Calculated properties

When SiF(CH₃)₃* dissociation into SiF(CH₃)₂* and CH₃* on Ir(111) is calculated with RPBE//rev-vdW-DF2 (remark: not checked against measurements), the reaction energy relative to isolated adsorbed species, without coadsorbate interactions is -0.42 eV.
We ran B2GP-PLYP-D3(BJ)//ωB97X-D3(BJ) on the gas-phase ion-pair formation e⁻ + i-C3F7CN → CF3CF(CF2)CN⁺ + F⁻ + e⁻ (parent molecule: heptafluoroisobutyronitrile) (remark: not checked against measurements) and found that its 0 K thermochemical limit for the reaction is 11.07 eV.
We ran r2SCAN+rVV10 on (Al, V) co-doped monoclinic HfO₂ (P21/c) with 3.12% Al and 3.12% V on the cation sites (stress-free, one quasi-random Hf30AlVO64 cell) and found that its ECN(Al) is 5.6, its mean bond length of aluminum atoms is 1.955 Å, its ECN(Hf) is 6.6, its mean bond length of hafnium atoms is 2.120 Å, its ECN(V) is 4.3 and its mean bond length of vanadium atoms is 1.828 Å.
We ran r2SCAN+rVV10 on one N2 molecule in non-crystalline Al₂O₃ (at one cell's bottleneck, in a ring of 5 Al and 5 O atoms, centred 1.66 Å from the nearest atom of the undisturbed glass, closest contact N to Al 2.02 Å, at the transition state) (remark: a learned potential made the glass; bonds of the glass change; for the intact gas, which may also react with the glass; the gas is partly an ion, which semilocal DFT favours; a lower path may be missing) and found that its net AIM charge on the molecule is -0.39 e, its guest molecule bond length is 1.139 Å, its largest single-atom displacement of the glass network is 0.78 Å and its strain energy E_strain of the host glass is 2.32 eV.
We ran scalar-relativistic r2SCAN on a neutral Si atom interacting with a neutral Pb atom in vacuum (lowest electronic state found, relative to the separate atoms) (remark: not checked against measurements; lacks spin-orbit coupling, which matters here) and found that its pair interaction energy at an interatomic distance of 1.6 Å is 9.566 eV, its pair interaction energy at an interatomic distance of 1.8 Å is 2.704 eV, its pair interaction energy at an interatomic distance of 2 Å is -0.448 eV and its pair interaction energy at an interatomic distance of 2.2 Å is -2.011 eV.
When gaseous CFCl2Br (name: bromodichlorofluoromethane) is calculated with ωB97M-V//ωB97X-D3(BJ), the Br 4p contribution to the orbital occupied by the extra electron at the optimized anion geometry is 51 %, the C 2p contribution to the orbital occupied by the extra electron at the optimized anion geometry is 18 %, the C 2s contribution to the orbital occupied by the extra electron at the optimized anion geometry is 12 %, the Cl 3p contribution to the orbital occupied by the extra electron at the optimized anion geometry is 11 %, the contribution from outside the free atoms' occupied shells to the extra electron's orbital in the optimised anion is 4 % and the excess-electron orbital RMS radius (optimised anion) is 2.0 Å.
We ran HSE06 on r2SCAN geometries on an O atom (bonded to 2 Ga and 1 Zn; 3.10 Å from the defect) at interstitial H (charge -1; as H on metal; nearest metals In at 1.7 Å, Zn at 3.0 Å, Ga at 3.2 Å, Zn at 3.4 Å and Zn at 3.5 Å) in amorphous InGaZnO4 (cooled at 270 K/ps) (remark: such values missed their lab check; a learned potential made the glass; usually not the lowest form at this charge) and found that its ¹⁷O quadrupole coupling C_Q (eQV_zz/h) is 5.65 MHz.
When the gas-phase reaction WOCl4 + NH3 → WOCl3(NH2) + HCl is calculated with transition-state theory on CCSD(T)//PBE0-D3(BJ) (remark: not checked against measurements; the barrier from the reactants' complex may be much higher), the log10(k′/s⁻¹), with k′ the pseudo-first-order rate constant at 100 Pa co-reactant and 200 °C is -3.6, the log10(k′/s⁻¹), with k′ the pseudo-first-order rate constant at 100 Pa co-reactant and 300 °C is -2.5 and the log10(k′/s⁻¹), with k′ the pseudo-first-order rate constant at 100 Pa co-reactant and 400 °C is -1.7.
We ran r2SCAN+rVV10//rev-vdW-DF2 on an adlayer of OH on Al/Co-terminated CoAl(110) (0.91 nm² cell) (remark: not checked against measurements; lies above a mixture of thinner and denser layers in rev-vdW-DF2; the slab's lower magnetic state isn't used) and found that its mean formation energy per adsorbate at 6.6 per nm², against H₂O(g) and H₂(g) is -1.02 eV and its mean formation energy per adsorbate at 8.8 per nm², against H₂O(g) and H₂(g) is -1.01 eV.
When Al on Ta's site in Ta3N5 in Cmcm (on the 8f site with 6 N neighbours at a mean 2.09 Å) is calculated with HSE06, the (2+/2−) defect level above the top of the valence band is 1.14 eV and the (2+/2−) defect level below the bottom of the conduction band is 1.13 eV.
We ran ωB97M-V/SMD//B3LYP-D4 on the transition state in the aqueous cleavage of the Ge-H bond of GeH(GeH3)2-H (a cluster model of germanium) by F⁻ (3 further explicit waters, etchant at 1 mol/L, direct path with no adduct; at this point: Ge-F forms, Ge-H breaks and H transfer) and found that its Wiberg bond index of the Ge–H bond to the leaving group is 0.21, its IAO-derived charge of the germanium center is 0.53 e, its intrinsic atomic orbital (IAO) charge of the departing hydrogen is -0.25 e and its bond order (Wiberg) of the nascent Ge–F bond is 0.45.
When the reaction [C4H10O3P]H* + Ru(EtCp)2 → [C4H10O3P]Ru(EtCp)* + EtCpH (Ru(EtCp)2 = bis(ethylcyclopentadienyl)ruthenium) at a full inhibitor layer of butylphosphonic acid (bound by BuPO3H2 → PC4H10O3* + ½ H2; 5.7 per nm²), less one molecule per cell, on bare Ru(0001) (1.57 nm² cell, gas at 10 Pa) is calculated with transition-state theory on r2SCAN+rVV10 (remark: not checked against measurements; from a constrained structure, not a true saddle; the reference layer relaxed to a lower form; with estimated vibrations), the log10 of the forward prefactor in s⁻¹ at 250 °C, with the adsorbed state as the initial state is 12.8 and the log10[k(250 °C)/s⁻¹] for the adsorbed precursor state reacting is -23.8.
When tellurium-doped Hf₀.₅Zr₀.₅O₂, monoclinic P21/c polymorph, 6.25% cation-site doping (stress-free, one quasi-random Hf15Zr15Te2O64 cell) is calculated with r2SCAN+rVV10, the density is 7.875 g cm⁻³ and the effective frequency of the polar phonons is 339 cm⁻¹.
We ran rev-vdW-DF2 on r2SCAN+rVV10 geometries on the reaction Si-N + HBr → Si-Br + H-N of one molecule with one Si-N bond in Si₃₆N₂₂C₂₈H₅₄ model of a-SiCN:H at 39 at% H (at one 1.76 Å bond picked as typical, with the attacked Si bonded to 1 H, 1 N and 2 C, and the leaving N to 3 Si at angles of 106° and 117° to the bond) (remark: the same calculation in r2SCAN+rVV10 missed its lab check on reaction energies; the glass is a bond-switching model) and found that its overall reaction energy from the free gas molecule and guest-free glass to the product (negative if downhill) is -0.87 eV.
When GdScO₃ (perovskite) ((001) film at 0% biaxial strain, space group Pnma) is calculated with r2SCAN+rVV10 (remark: not checked against measurements; functionals give different space groups), the strain energy with respect to the stress-free structure is 0.2 meV per formula unit and the average in-plane stress (tensile positive) is -0.1 GPa.
We ran r²SCAN on Mo in Im-3m, #229 (in uniaxial strain normal to (110), lateral lattice held) and found that its P-wave modulus M at small strain is 427 GPa.
We ran ωB97M-V//ωB97X-D3(BJ) on the gas-phase dissociation CH2=CMeCOOMe⁻ → CH3OCO⁻ + CH3CCH2 (parent molecule: methyl methacrylate) (remark: not checked against measurements; the ion is at best metastable) and found that its dissociation energy at 0 K is 2.86 eV.
We ran PBEsol (partly with r2SCAN force constants) + T-matrix and Boltzmann transport on an O_Si center in Si (neutral, O relaxed off the site, like an interstitial beside a vacancy, 1e20 defects/cm³) (remark: the same calculation in r2SCAN missed its lab check; from a small supercell, whose images affect the defect strongly) and found that its mean defect scattering rate of 1 THz phonons is 1.6 ns⁻¹, its mean defect scattering rate of 1.5 THz phonons is 35 ns⁻¹, its mean defect scattering rate of 2 THz phonons is 210 ns⁻¹, its mean defect scattering rate of 3 THz phonons is 100 ns⁻¹, its mean defect scattering rate of 4 THz phonons is 120 ns⁻¹ and its mean defect scattering rate of 6 THz phonons is 130 ns⁻¹.
When the reactant complex of the gas-phase reaction MoOCl4 + Si(OH)2(OSiH3)2 → MoO(OSi(OH)(OSiH3)2)Cl3 + HCl (singlet; second reactant: a molecular model of a geminal silanol; surface modeled: silica) is calculated with ωB97X-D3(BJ), the relative entropy at 298 K and 1 bar (vs. separated reactants) is -194.6 J/(mol K) and the sum of Hirshfeld charges on the atoms of the first reactant is 0.00 e.
Measurements on Co (Fm-3m) find a volume of 11.17 Å³/atom (diffraction). We ran r²SCAN on Co in Fm-3m and found that its mean atomic volume is 10.8 Å3/atom.
We ran transition-state theory on optB88-vdW//r2SCAN+rVV10 on the reaction [C6H5S]* + HfCl4 → Cl* + [C6H5S]HfCl3 at a full inhibitor layer of benzenethiol (bound by PhSH + OH* → C6H5S* + H2O; 4.2 per nm²), less one molecule per cell, on amorphous HfO2 with 6.7 OH per nm² (1.19 nm² cell, gas at 10 Pa) (remark: not checked against measurements; from a constrained structure, not a true saddle; one patch of a glass that a learned potential made; the products lie above the transition state; with estimated vibrations) and found that its Arrhenius activation energy at 250 °C, relative to the adsorbed state is 0.51 eV, its log10[k(250 °C)/s⁻¹] for the adsorbed precursor state reacting is 8.2 and its log10 of the reactive sticking coefficient at 250 °C is -0.9.
When the aqueous oxidation of the Si-Si bond of SiH2(OH)-Si(GeH3)3 (a cluster model of SiGe) by HO2⁻ (3 further explicit waters, etchant at 1 mol/L, multistep oxidation) is calculated with r2SCAN-D4/SMD//B3LYP-D4 (remark: this method missed its lab check; the change with temperature is unreliable), the log10 of the Eyring rate constant per bond (s⁻¹) at 80 °C and 1 M etchant is 7.9.
We ran r2SCAN+rVV10 on polar orthorhombic (Pca21) Hf0.5Zr0.5O2 with Ga on 12.5% of the cation sites and compensating vacancies on 3.12% of the O sites (stress-free, one quasi-random Hf14Zr14Ga4O62 cell) and found that its unit-cell volume per cation site is 33.32 Å³ and its d_polar, anion average, referenced to fluorite sites is 0.197 Å.
When (Y, Nb) co-doped monoclinic HfO₂ (P21/c) with 6.25% Y and 6.25% Nb on the cation sites (stress-free, one quasi-random Hf28Y2Nb2O64 cell) is calculated with r²SCAN (remark: not checked against measurements), the energy difference from the polar Pca2_1 phase, E − E(Pca2_1) is -52.8 meV per formula unit.
When non-polar orthorhombic (Pbcn) HfO2 with Zr on 75% of the cation sites, with the dopants filling adjacent cation planes in turn, normal to the polar phase's c axis (stress-free, Zr24Hf8O64 cell) is calculated with PBEsol, the theoretical E_g (counting any defect levels) is 4.52 eV.
We ran r²SCAN on a near-interface dangling-bond defect on a Si atom bonded to three O atoms, in SiO₂ on (001) silicon (model 2) (2.6 Å into the amorphous SiO2 from interface 1) (remark: one site in one model; one charge is only metastable; the same calculation in HSE06 missed its lab check) and found that its E_t − E_v (0/-1), Si is 1.25 eV.
We ran r2SCAN+rVV10//rev-vdW-DF2 on the fragmentation of adsorbed CHNH into CH and NH adspecies on Si-terminated t-MoSi₂(112) (remark: the same calculation in rev-vdW-DF2 missed its lab check) and found that its E_a from the adsorbed reactant is 0.74 eV.
We ran ωB97M-V//PBE0-D3(BJ) on the gas-phase reaction TiMe4 + H2S → TiMe3(SH) + CH4 (remark: not checked against measurements; the barrier from the reactants' complex may be much higher) and found that its one-step enthalpic barrier at 298 K, measured from the isolated reactants is 44.6 kJ mol⁻¹, its one-step Gibbs activation energy at 298 K and 1 bar with respect to the free reactants is 88 kJ mol⁻¹, its one-step Gibbs activation energy at 500 K and 1 bar with respect to the free reactants is 117 kJ mol⁻¹ and its one-step Gibbs activation energy at 700 K and 1 bar with respect to the free reactants is 144 kJ mol⁻¹.
When polar orthorhombic (Pca21) ZrO2 ((011) film at +3% biaxial strain, single domain, axis 1 the long one and 3 along the polarization as counted from fluorite) is calculated with r²SCAN (remark: not checked against measurements), the stiffness matrix element C11 is 128 GPa, the stiffness matrix element C22 is 331 GPa, the stiffness matrix element C33 is 336 GPa, the stiffness matrix element C23 is 96 GPa, the stiffness matrix element C13 is 13 GPa and the stiffness matrix element C12 is 41 GPa.
We ran r2SCAN + Boltzmann transport on Pd₂CaP₂ in I4/mmm, #139 (remark: this method missed its lab check) and found that its a-axis phonon-limited resistivity at 295 K is 31.1 μΩ cm, its ρ_ph along the c axis at 295 K is 11.6 μΩ cm and its average electrical resistivity over crystal directions at 295 K, phonon scattering only is 19.9 μΩ cm.
When the transition state of the gas-phase protolysis MoOF4 + N2H4 → MoO(NH2NH)F3 + HF (singlet path) is calculated with ωB97X-D3(BJ), the interatomic distance R(H-F) of the incipient bond is 1.16 Å and the Mayer bond order of the incipient H···F bond is 0.49.
When Ta(NH)F₂ on N-terminated ε-TaN(10-11) is calculated with r2SCAN+rVV10//rev-vdW-DF2 (remark: the same calculation in rev-vdW-DF2 missed its lab check), the reaction energy to form it from solid tantalum and gaseous HF, NH₃ and H₂ is -5.85 eV.